compound  space group  system  method  remark  result  experiment
MgAl$_{3}$  Fmmm  -  HSE  -  electronic DOS in a window of about ±0.4 eV centered on the Fermi energy 0.336 states/eV per atom; frequency of the highest optical mode at Γ in the computed cell 312.4 cm⁻¹  -
MgZn$_{2}$As$_{2}$  P$\bar{3}$m1  -  TM  doubtful: the cell isn't fully relaxed  formation energy -0.31 eV atom⁻¹  -
OsPdBi  F$\bar{4}$3m  -  PBEsol+SOC  -  volume 19.9 Å^3/atom  -
V$_{2}$In  I4/mmm  +1.5% strain applied along the [001] axis  r²SCAN  -  volume 16.0 Å^3/atom  -
CsAuCaTe$_{2}$  Cmme  -  optB88-vdW  -  formation energy -1.09 eV atom⁻¹  -
zinc-blende BeS  -  pressurized to 3 GPa  r²SCAN  -  ε$_{s}$ 6.9  -
Sc$_{4}$Si$_{3}$  I$\bar{4}$3d  -  PET-OMat-S (machine-learned potential)  -  Voigt-Reuss-Hill Poisson ratio ν$_{VRH}$ 0.261; longitudinal wave speed c$_{L}$ in a polycrystal 6.802 km s⁻¹; polycrystalline transverse sound velocity 3.870 km s⁻¹; Debye temperature from elastic wave velocities 475.1 K  -
Sr$_{2}$PtSe  P4/mmm  -  GGA-PBEsol  -  lowest zone-centre optic mode frequency (negative when imaginary) 42.85 cm⁻¹  -
GeBi$_{4}$Te$_{7}$  P$\bar{3}$m1  -3% (0001) biaxial strain, out-of-plane dimension fixed  HSE  -  computed energy band gap 0.71 eV  unstrained GeBi4Te7 (P-3m1): band gap = 0.21 eV (powder, temperature dependence of resistivity in the intrinsic region)
In$_{3}$Al$_{2}$P$_{4}$Bi  R3m  -  GFN1-xTB (tight binding)  without LO-TO splitting  highest Γ-point phonon frequency 356 cm⁻¹  -
NbSe$_{2}$Cl$_{2}$  C2/m  -  optB88-vdW  -  lowest zone-centre optic mode frequency (negative when imaginary) 69.06 cm⁻¹  -
Li$_{2}$CdSiSe$_{2}$Te$_{2}$  Fmm2  -  HSE  -  volume 27.1 Å^3/atom  -
Al3BP3N  Pmm2  -  HSE03+SOC  -  computed energy band gap 0.90 eV  -
Cu$_{2}$CdSnS$_{2}$Te$_{2}$  Fmm2  pressurized to 2 GPa  PET-OMat-S (machine-learned potential)  without LO-TO splitting  highest Γ-point phonon frequency 288 cm⁻¹  -
beta-MoB  -  +1% (010) biaxial strain, out-of-plane dimension fixed  PET-OMat-S (machine-learned potential)  -  strain energy E$_{s}$ 4.320 meV/atom; half-trace of the in-plane stress tensor (compression negative) 6.548 GPa  -
Pb$_{3}$Si$_{4}$Ge  Pm  -  GGA-PBEsol  -  longitudinal wave speed c$_{L}$ in a polycrystal 3.547 km s⁻¹; polycrystalline transverse sound velocity 1.767 km s⁻¹; Debye temperature from elastic wave velocities 196.9 K  -
TlSbF$_{4}$  C2  biaxial ε$_{∥}$ = -1%, (001) plane  HSE  -  lowest zone-centre optic mode frequency (negative when imaginary) 39.71 cm⁻¹  -
La$_{3}$MgN  P4/mmm  -  PET-OMat-S (machine-learned potential)  -  volume 27.0 Å^3/atom  -
SnSbO$_{2}$I  I4mm  -  revTPSS  doubtful  reciprocal of the direction-averaged inverse hole effective mass 1.027 m_0  -
Si$_{2}$GeP$_{4}$  Imma  -  GGA-PBEsol  -  longitudinal wave speed c$_{L}$ in a polycrystal 6.221 km s⁻¹; polycrystalline transverse sound velocity 2.588 km s⁻¹; Debye temperature from elastic wave velocities 335.6 K  -
Zr$_{3}$Ru$_{3}$Ir$_{3}$Al$_{2}$In  Imm2  -  r²SCAN  -  crystallographic density D$_{x}$ 11.46 g/cm3; mean nearest-neighbour distance 2.710 Å; a 4.484 Å; lattice constant b 13.45 Å; c lattice constant 6.353 Å; average distance between Al and its 8 nearest neighbours 2.722 Å  -
Na2LaBiSe4  P2/m  -  GGA-PBEsol  -  formation energy -1.22 eV atom⁻¹  -
CuBiW2O8  P1  +0.5% biaxial strain in the (001) plane  OFR2  -  computed lowest direct bandgap 1.319 eV  unstrained CuBiW2O8 (P1): smallest direct gap = 1.95 eV (powder, optical absorption)
MgTiPd2  Fm-3m  on the lattice of MgHfPd2  HSE  -  electronic DOS in a window of about ±0.2 eV centered on the Fermi energy 0.602 states/eV per atom; mean Fermi velocity ⟨v$_{F}$⟩ 5.497 10⁵ m/s  -
CsK$_{2}$Sb  Fm$\bar{3}$m  biaxial ε$_{∥}$ = -1%, (001) plane  BEEF-vdW  -  volume 43.1 Å^3/atom  -
TaWMo2Si8  Pmmm  -  r²SCAN  -  formation energy -0.40 eV atom⁻¹  -
Sc$_{2}$FeRuIn$_{2}$  Amm2  +1.2% strain applied along the [100] axis  GGA-PBEsol  -  volume 17.3 Å^3/atom  -
Li$_{2}$TlAsI$_{6}$  R$\bar{3}$  +2% strain along [0001], no Poisson relaxation  evGW0@r2SCAN  -  computed energy band gap 3.34 eV  -
BaSrTiSe$_{4}$  P2$_{1}$/m  -  TASK  -  average electron effective mass 1.86 m_0  -
TaCu$_{5}$  P4/mmm  -  GGA-PBEsol  -  bulk elastic modulus 174 GPa  -
Pb3Si2  R-3m  -  r2SCAN+SOC  -  volume 32.0 Å^3/atom  -
Ti$_{3}$Se$_{2}$S$_{4}$  C2/m  -  r2SCAN+D3(BJ)  -  electronic DOS in a window of about ±0.4 eV centered on the Fermi energy 0.214 states/eV per atom; frequency of the highest optical mode at Γ in the computed cell 364.9 cm⁻¹; E$_{mix}$ (ref. TiSe$_{2}$ and TiS$_{2}$, both P$\bar{3}$m1) 2.542 meV/atom  -